Computed values

orthorhombic SnGeSi2O8 (Immm) by GGA-PBEsol -> mean electron effective mass 0.30 electron masses
trigonal TaZr2Si3C6 (P3m1) by PET-MAD-S 1.6 (machine-learned potential) -> elastic constant C44 30.26 GPa, Poisson's ratio (Hill average) 0.325, longitudinal speed of sound in a polycrystal 7.078 km/s, transverse speed of sound in a polycrystal 3.601 km/s, elastic Debye temperature 511.6 K
monoclinic ordered SnS1.5Se0.5 (P21/m) by r²SCAN+rVV10 -> computed band gap 1.09 eV
cubic ordered Sc0.25In0.75N (Pm-3m) by GGA-PBE -> volume 12.7 Å³ per atom
antiperovskite Ca3SnO (Pm-3m), +2.25% uniaxial strain along [001] by CHGNet 0.3.0+D3(BJ) (machine-learned potential) -> lowest optical phonon at the zone centre (negative if imaginary) -51.31 cm⁻¹
rhombohedral ordered In1.5Al0.5O3 (R3), +1.6% biaxial strain in the (0001) plane, other dimensions held by GGA-PBE (remark: doubtful) -> hole mass (harmonic mean over directions) 1.879 m_e, energy relative to the unstrained cell 7.459 meV/atom
tetragonal TaWRh3Co3 (P-4m2) by SevenNet-0 (machine-learned potential) -> lowest optical phonon at the zone centre (negative if imaginary) 71.48 cm⁻¹
FePtNi2 (P-6m2), +2.4% uniaxial strain along [1-100], other dimensions held by GGA-PBE -> net magnetic moment 1.08 μB per atom
monoclinic Hf3Nb2Mo3N8 (Pm) by r²SCAN -> computed band gap 0.00 eV
Pb3GeSSe2Te, sheet by GGA-PBEsol (remark: doubtful) -> mean electron effective mass 0.14 electron masses
orthorhombic Sr2LaNbO6 (Pmm2), +1.5% biaxial strain in the (001) plane by GGA-PBEsol -> energy relative to the unstrained cell 2.413 meV/atom, mean in-plane stress, positive in tension 1.463 GPa
rhombohedral Sr2LaRuO6 (R-3) by AM05 -> largest spin moment on one atom 1.878 μB
zinc-blende AlN by PET-OMAD-S+D3(BJ) (machine-learned potential) -> Vickers hardness (empirical estimate) 17.43 GPa, longitudinal speed of sound in a polycrystal 10.37 km/s, transverse speed of sound in a polycrystal 5.913 km/s, elastic Debye temperature 899.0 K [lab value: AlN (P63mc): Vickers hardness = 1225 kgf/mm², or 12.01 GPa (approximate value), longitudinal speed of sound = 10.92 km/s (single crystal, average of measured single-crystal elastic constants), transverse speed of sound = 6280 m/s (ceramic), Debye temperature = 950 K]
LuYO3 (P3m1) by GGA-PBEsol -> lowest optical phonon at the zone centre (negative if imaginary) 122.7 cm⁻¹, mean electronic relative permittivity 4.441, long-wavelength refractive index (mean over directions) 2.107, birefringence (extraordinary less ordinary index) -0.036
tetragonal AlCu (P4/mmm) by r²SCAN (remark: doubtful) -> mean Fermi velocity 9.342 10⁵ m/s
monoclinic HfTaN2 (C2) by r²SCAN -> density of states within about 0.4 eV of the Fermi level 0.291 states/eV per atom
rhombohedral BiInSe2Te (R3m) by PBE0 -> computed smallest direct gap 1.413 eV
rhombohedral MgCdWGeO6 (R3) by GGA-PBEsol -> hole mass (harmonic mean over directions) 1.587 m_e
rock-salt PbTe (Fm-3m), -1% biaxial strain in the (001) plane by GGA-PBEsol -> energy relative to the unstrained cell 2.861 meV/atom, mean in-plane stress, positive in tension -1.394 GPa
PbHgI4 (P3m1) by PBE+D3(BJ) -> hole mass (harmonic mean over directions) 0.855 m_e
WMoO4 (Cm), at 3 GPa by DFT-LDA (remark: doubtful) -> mean electron effective mass 0.61 electron masses
CoVN2 (R-3m) by MACE-MPA-0 (machine-learned potential) -> bulk modulus 195 GPa
tetragonal Cu (I4/mmm) by GGA-PBE -> volume 12.1 Å³ per atom [lab value: Cu (Fm-3m): volume = 11.60 Å³/atom (diffraction)]
monoclinic CuIn2Al3O8 (Cm), -0.8% biaxial strain in the (001) plane by GGA-PBE (remark: doubtful) -> density of states within about 0.4 eV of the Fermi level 0.111 states/eV per atom
monoclinic H2CdGeO4 (Pm) by HSE06@PBE -> computed smallest direct gap 3.210 eV
trigonal Cd3S2Se (P3m1), -3% biaxial strain in the (0001) plane, other dimensions held by GGA-PBE -> computed band gap 0.70 eV
Ti2PtNiSi4 (Pm), -0.8% biaxial strain in the (001) plane by PW91 -> density of states within about 0.2 eV of the Fermi level 0.388 states/eV per atom
InTe (Fm-3m), at 2 GPa by r²SCAN+D3(BJ) -> density of states within about 0.2 eV of the Fermi level 0.435 states/eV per atom, mean Fermi velocity 10.37 10⁵ m/s
wurtzite GaP (P63mc), -0.5% uniaxial strain along [11-20] by GGA-PBEsol -> static dielectric constant 12.3 [lab value: unstrained GaP (zincblende, F-43m): static permittivity = 11.1 (300 K)]
Sc3LaB (Pm-3m) by WC -> lowest optical phonon at the zone centre (negative if imaginary) 58.70 cm⁻¹
trigonal ordered Mg0.25Cd0.75O (P3m1) by PET-OMat-S (machine-learned potential) -> volume 15.9 Å³ per atom
hexagonal NbWCo4 (P-6m2), +3.6% shear strain between [0001] and [1-100] by r²SCAN -> density of states within about 0.4 eV of the Fermi level 1.402 states/eV per atom, energy relative to the unstrained cell 4.631 meV/atom, shear stress 3.407 GPa